Calculated properties

Crystal & Space group & Case & Method & Remark & Result & lab value \\
\hline
MgCu4Sn-type MgYNi$_4$ & - & neutral Ni-on-Y antisite ($\mathrm{Ni_{Y}}$), 24-atom simulation cell & mBEEF & - & near-Fermi-level density of states (DOS, window half-width ≈ 0.4 eV) 0.967 states/eV per atom & - \\
EuI$_2$ & Pnma & - & PET-OMat-S+D3(BJ) (machine-learned potential) & - & volume per atom 39.8 A^3/atom & volume = 41.82 Å³/atom (293 K, diffraction) \\
RuAsSe & P21/c & (001) surface, 5.7 Å film & LDA & doubtful: it includes the strain energy of another functional's geometry & surface energy σ 1.08 J/m2 & - \\
Sn$_3$Ge$_2$S$_2$Se$_8$ & Cm & freestanding sheet, 2-layer-thick film & r2SCAN+rVV10 & - & calculated lowest direct bandgap 0.573 eV & - \\
AgCu$_6$ & I4/mmm & Pt at the Ag position ($\mathrm{Pt_{Ag}}$), substituted fraction x = 1/5 & HISS & - & near-Fermi-level density of states (DOS, window half-width ≈ 0.4 eV) 0.205 states/eV per atom & - \\
RhPd$_3$Au$_5$ & Imm2 & - & AM05 & - & calculated energy gap 0.00 eV & - \\
MoCrPt$_{14}$ & P4/mmm & neutral Cr-on-Pt antisite ($\mathrm{Cr_{Pt}}$) (site 1 of 5), 32-atom supercell, elemental reference states & r²SCAN & - & defect formation energy -1.30 eV & - \\
MoPt$_3$Ni$_3$ & P6$_3$/m & - & HSE12s & - & near-Fermi-level density of states (DOS, window half-width ≈ 0.4 eV) 0.541 states/eV per atom & - \\